First-principles data

Task: estimate the r²SCAN result for the (001) surface of CaHf15O31 (P1).
Answer: γ_surf 1.28 J m-2

Task: estimate the r²SCAN result for Mg₅O₄Te (P-42₁m, tetragonal).
Answer: volumetric mass density 3.19 g/cm³, decomposition energy (negative if stable) 236 meV per atom and crystal binding energy relative to isolated atoms 4.57 eV per atom

Q: What does r²SCAN give for the (10-10) surface of AlCdCe₃S₇ (P6₃, hexagonal)?
A: The adsorption energy of intact CH₄ (r²SCAN) is -0.19 eV.

Task: estimate the r2SCAN+rVV10 result for Ag₄Mg₅Na₆O₂₀Si₅ (Pc, monoclinic).
Answer: shear modulus G 32 GPa and modulus of elasticity 86 GPa

Task: estimate the r²SCAN result for C₂Sn₂Ti₃ (R-3m, rhombohedral).
Answer: mean atomic volume 14.8 Å3/atom

Q: What does r²SCAN give for KDySiO4 (Pnma)?
A: The formation energy is -3.19 eV per atom.

Task: estimate the r²SCAN result for B₆CdO₁₈Sr₆Zr (R-3, rhombohedral).
Answer: magnetic moment per atom 0.00 μB per atom

Q: What does HSEsol give for CaP₄Si₂Sr (I-4, tetragonal)?
A: The magnetic moment per atom is 0.00 μB per atom.

Task: estimate the r²SCAN result for BGaLi₂S₄ (Pc, monoclinic).
Answer: self-trapping energy EST of a hole 0.10 eV and self-trapped hole (STH) level above Ev 1.03 eV

Q: What does r²SCAN give for interstitial He in Hf(CN2)2 (P21/c) (remark: in a cell of 42 atoms)?
A: The He–host binding energy for a single guest atom is 0.00 eV and the ΔV on adding one He atom is 1.6 Å^3.

Q: What does r²SCAN give for Mg₄O₅Zn (I4/m, tetragonal)?
A: The mean atomic volume is 9.3 Å3/atom.

Task: estimate the r²SCAN result for Al₁₃Ni₈Pt₅Rh₃TiZn₂ (P1, triclinic).
Answer: magnetic moment per atom 0.00 μB per atom

Q: What does r2SCAN+rVV10 give for Gd₄Si₃ (I-43d, cubic) (remark: the magnetic order is undecided)?
A: The largest atomic magnetic moment is 7.10 μ_B, the magnetization is 0.00 T, the spin polarization ratio at the Fermi energy (absolute value) is 0.00 % and the energy advantage of parallel spin alignment over the best alternative arrangement is -15.6 meV per magnetic atom.

Task: estimate the r²SCAN result for B₈Ga₃O₂₄Ru₄Sn (P-1, triclinic).
Answer: mean atomic volume 9.1 Å3/atom

Task: estimate the r²SCAN result for ScNi3Cu2 (P63mc).
Answer: mean atomic volume 12.5 Å3/atom

Q: What does r²SCAN give for Cd₂Li₄P₂Se (P-3m1, trigonal)?
A: The bulk modulus B is 47 GPa.

Task: estimate the r2SCAN+rVV10 result for CrO₈ReTl (P-3, trigonal).
Answer: bulk modulus B 21 GPa

In the lab, BaO2Zn (P3121) shows a volume of 16.84 Å³/atom (diffraction).
Task: estimate the r²SCAN result for BaO₂Zn (P3₁21, trigonal).
Answer: mean atomic volume 16.8 Å3/atom

Task: estimate the r²SCAN result for As₄Rh₇Ru (P-43m, cubic).
Answer: volumetric mass density 10.09 g/cm³, decomposition energy (negative if stable) 33 meV per atom, crystal binding energy relative to isolated atoms 5.11 eV per atom and DOS at the Fermi level 0.48 per eV per atom

Task: estimate the r²SCAN result for N₈Zr₇ (P-3m1, trigonal).
Answer: magnetic moment per atom 0.00 μB per atom

Task: estimate the the study of a defect (r2SCAN, against HSE06's band edges) result for phosphorus substituting for sulfur (PS) in Ba₆Cu₃Ge₄Li₇MgS₂₄Si₂ (P1, triclinic).
Answer: acceptor PL peak energy 1.42 eV and formation energy of the defect with the Fermi level at mid-gap, under growth conditions that favour it 1.36 eV

Q: What does HSE06+TS (on r2SCAN+D4's structures) give for Cl₂Hg₂O (P-1, triclinic) (scheme: MBD-FI, parts: layers)?
A: The exfoliation energy per unit area (HSE06+TS-vdW) is 18.9 meV/Å².

Task: estimate the r²SCAN result for Cd₂InMg₅Te₈Tl (P2₁/m, monoclinic).
Answer: volumetric mass density 4.77 g/cm³ and crystal binding energy relative to isolated atoms 2.77 eV per atom

Task: estimate the r2SCAN+U result for Cu2Ti5O11 (P1).
Answer: volumetric mass density 3.86 g/cm³ and decomposition energy (negative if stable) 67 meV per atom

Task: estimate the r2SCAN+rVV10 result for Ga₃I (I-42d, tetragonal).
Answer: volumetric mass density 4.75 g/cm³, decomposition energy (negative if stable) 188 meV per atom and crystal binding energy relative to isolated atoms 2.64 eV per atom

Task: estimate the r2SCAN+U result for Ag₂₃BaCdF₄₈Ni₇ (P-1, triclinic).
Answer: bulk modulus B 69 GPa

Q: What does r²SCAN give for the (311) surface of TiSi2-type Ge₂Ti?
A: The vacuum work function is 4.32 eV.

Task: estimate the r²SCAN result for the (110) surface of Cs4KVWO4F8 (Pmm2).
Answer: γ_surf 0.22 J m-2

Q: What does r²SCAN give for the (101) surface of GeMoSi (Pnma, orthorhombic)?
A: The γ_surf is 1.98 J m-2.

Task: estimate the r²SCAN result for AlPd₃ (Pm-3m, cubic).
Answer: volumetric mass density 9.91 g/cm³, decomposition energy (negative if stable) 50 meV per atom, crystal binding energy relative to isolated atoms 4.57 eV per atom and DOS at the Fermi level 0.74 per eV per atom

Task: estimate the r²SCAN result for B₁₃N₁₃O₂₄Si₁₂ (P-6, hexagonal).
Answer: volumetric mass density 2.22 g/cm³, decomposition energy (negative if stable) 20 meV per atom and crystal binding energy relative to isolated atoms 6.62 eV per atom

Q: What does HSE06 give for Na₂P₂Si (Ibam, orthorhombic)?
A: The mean atomic volume is 21.9 Å3/atom.